r2SCAN meta-GGA run on monoclinic Ta-Cu compound Ta₅Cu [C2/m] finished: calculated density = 15.67 g/cc, mean nearest-neighbour (NN) spacing = 2.782 angstrom, cell parameter a = 10.25 angstrom, lattice parameter b = 3.401 angstrom, c lattice constant = 6.190 angstrom, lattice angle β of the conventional cell = 108.0 deg
DFT (PBEsol) run on cubic Rb₂NaRhF₆ (rubidium sodium rhodium fluoride) [Fm3̄m] finished: calculated density = 4.496 g/cc, mean nearest-neighbour (NN) spacing = 2.212 angstrom, cell parameter a = 8.467 angstrom, ⟨d_NN⟩ (Rb site, 12-fold coordination) = 2.997 angstrom [lab value: density 4.42 g/cm³ (elpasolite, powder), a = 8.492 Å (diffraction)]
r2SCAN meta-GGA run on orthorhombic ordered Ti₀.₅Zr₀.₅Ni [Amm2] finished: calculated density = 7.051 g/cc, mean nearest-neighbour (NN) spacing = 2.577 angstrom, cell parameter a = 3.989 angstrom, lattice parameter b = 3.106 angstrom, c lattice constant = 9.751 angstrom, ⟨d_NN⟩ (Ti site, 7-fold coordination) = 2.612 angstrom
DFT (PBEsol) run on La2CuAl3 [P3m1] finished: calculated density = 5.105 g/cc, mean nearest-neighbour (NN) spacing = 2.795 angstrom, cell parameter a = 4.540 angstrom, c lattice constant = 7.696 angstrom, ⟨d_NN⟩ (La site, 14-fold coordination) = 3.340 angstrom
r2SCAN meta-GGA run on YLu5Ru4In2 [I4/mmm] finished: calculated density = 10.71 g/cc, mean nearest-neighbour (NN) spacing = 2.916 angstrom, cell parameter a = 4.806 angstrom, c lattice constant = 21.46 angstrom, mean separation ⟨d⟩ between yttrium and its 13 closest neighbors = 3.103 angstrom, mean separation ⟨d⟩ between lutetium and its 13 closest neighbors = 3.144 angstrom
r2SCAN meta-GGA run on hexagonal YHf₂B₆ (yttrium hafnium boride) [P6/mmm] finished: calculated density = 8.918 g/cc, mean nearest-neighbour (NN) spacing = 2.049 angstrom, cell parameter a = 5.526 angstrom, c lattice constant = 3.596 angstrom, ⟨d_NN⟩ (Y site, 12-fold coordination) = 2.594 angstrom
r2SCAN meta-GGA run on orthorhombic NiTeSe [Pmn2₁] finished: calculated density = 7.248 g/cc, mean nearest-neighbour (NN) spacing = 2.512 angstrom, cell parameter a = 3.791 angstrom, lattice parameter b = 5.136 angstrom, c lattice constant = 6.243 angstrom, ⟨d_NN⟩ (Ni site, 6-fold coordination) = 2.541 angstrom [lab value: NiTeSe (kitkaite, P-3m1): density 7.22 g/cm³ (measured specific gravity)]
r2SCAN meta-GGA run on cubic ordered Ba₀.₂₅Sr₀.₇₅Cl₂ [Pm3̄m] finished: calculated density = 3.194 g/cc, mean nearest-neighbour (NN) spacing = 3.054 angstrom, cell parameter a = 7.084 angstrom, mean separation ⟨d⟩ between strontium and its 8 closest neighbors = 3.047 angstrom, mean separation ⟨d⟩ between barium and its 8 closest neighbors = 3.129 angstrom